When Ba2Sc2O5 in No. 55 is calculated with DFT-r2SCAN, the cell volume per atom is 16 A^3/atom.
Measurements on NdTiGe (P4/nmm) find a volume of 22.06 Å³/atom (diffraction). We ran DFT-r2SCAN on NdTiGe in P4/nmm and found that its cell volume per atom is 23 A^3/atom.